Simulation summary

HSEsol predicts that Ba2 O6 Ru1 Sc1 (space group No. 225) (remark: not the ground state) has an average volume per atom of 13.0 Å3/atom.
MACE-MPA-0 (machine-learned potential) predicts that Cu2 Ge1 S1 Se2 (space group No. 36) (+2.4% isotropic strain within the (010) plane) has an average volume per atom of 21.6 Å3/atom.
SG4 predicts that Hg2SeTe (space group R3m) (+4.5% biaxial strain in the (11-20) plane) has an average volume per atom of 33.3 Å3/atom.
MS0 predicts that Al4 Nb1 Zr1 (space group No. 216) has an average volume per atom of 16.7 Å3/atom.
r2SCAN+D3(BJ) predicts that Bi3AsS2Se4 (space group Cm) has an average volume per atom of 26.8 Å3/atom.
HSE12+SOC gives HfPtNiZn (space group F-43m) an average volume per atom of 15.1 Å3/atom.
PET-OMAD-S (machine-learned potential) predicts that Na2InGaS4 (space group I-4) has an average volume per atom of 24.4 Å3/atom.
MACE-MPA-0+D3(BJ) (machine-learned potential) gives PtS2 (space group R-3m) (-3.6% biaxial strain in the (0001) plane) an average volume per atom of 18.6 Å3/atom. As measured, unstrained PtS2 (P-3m1) has a volume of 18.26 Å³/atom (diffraction).
r²SCAN predicts that Ag2 Al3 Y1 (space group No. 191) has an average volume per atom of 18.6 Å3/atom.
PET-OMAD-S+D3(BJ) (machine-learned potential) predicts that Janus SnSSe (space group No. 156) has an average volume per atom of 22.3 Å3/atom.
HSE06 predicts that cubic Mg₂Si (under an applied pressure of 3 GPa) has an average volume per atom of 20.2 Å3/atom. In experiments on Mg2Si (Fm-3m) at ambient pressure, the volume is 21.22 Å³/atom (diffraction).
PET-MAD-S 1.6 (machine-learned potential) predicts that Cd3 Hg1 Se3 Te1 (space group No. 156) has an average volume per atom of 30.5 Å3/atom.
HSE06 gives Cu2 S1 Sc2 Te3 (space group No. 5) an average volume per atom of 23.5 Å3/atom.
PBEsol predicts that W2NbMo (space group P-1) has an average volume per atom of 16.0 Å3/atom.
r²SCAN predicts that wurtsalt ZnZrN₂ has an average volume per atom of 12.3 Å3/atom.
PBEsol gives Cd6 S2 Se3 Te1 (space group No. 157) an average volume per atom of 27.8 Å3/atom.